Calculated properties

hexagonal LiCo6Ge6 in P6/mmm, hexagonal by DFT-PBE => average volume per atom 13.0 Å³ per atom; vs expt.: volume 13.12 Å³/atom (diffraction)
BaI8 in C2/m by DFT-PBE => average volume per atom 128.2 Å³ per atom
tetragonal U3Sb2N2 in I4/mmm, tetragonal by DFT-HSE06 => average volume per atom 22.0 Å³ per atom
triclinic Fe2O(PO4) in P-1, triclinic by r²SCAN+U => average volume per atom 11.2 Å³ per atom; vs expt.: Fe2O(PO4) (I41/amd): volume 11.08 Å³/atom (293 K, diffraction)
triclinic BaRhF7 in P-1, triclinic by DFT-r2SCAN => average volume per atom 16.5 Å³ per atom
orthorhombic CrThS3 in Pnma, orthorhombic by DFT-r2SCAN => average volume per atom 20.8 Å³ per atom
hexagonal Pt2B in P6_3/mmc, hexagonal by DFT-PBE => average volume per atom 13.0 Å³ per atom
orthorhombic K2Se3 in Cmc2_1, orthorhombic by HSEsol => average volume per atom 29.7 Å³ per atom; vs expt.: volume 30.89 Å³/atom (diffraction)
BePdBr4 in C2/c by HSE06+D3 => average volume per atom 25.5 Å³ per atom
monoclinic Tc2Al5 in C2/m, monoclinic by DFT-r2SCAN => average volume per atom 14.4 Å³ per atom
orthorhombic BaMgSiS4 in I222, orthorhombic by DFT-r2SCAN => average volume per atom 26.1 Å³ per atom
rhombohedral Cs4Rb3GdO5 in R3, rhombohedral by DFT-PBE => average volume per atom 31.2 Å³ per atom
tetragonal KBaCo2O4 in I-4, tetragonal by r²SCAN+U => average volume per atom 15.1 Å³ per atom
rhombohedral CsSiCl3 in R3m, rhombohedral by DFT-r2SCAN => average volume per atom 33.0 Å³ per atom
tetragonal LiSr4CuO4(CO3)2 in I-42m, tetragonal by DFT-r2SCAN => average volume per atom 12.4 Å³ per atom
tetragonal HfWOs in P4mm, tetragonal by DFT-r2SCAN => average volume per atom 16.7 Å³ per atom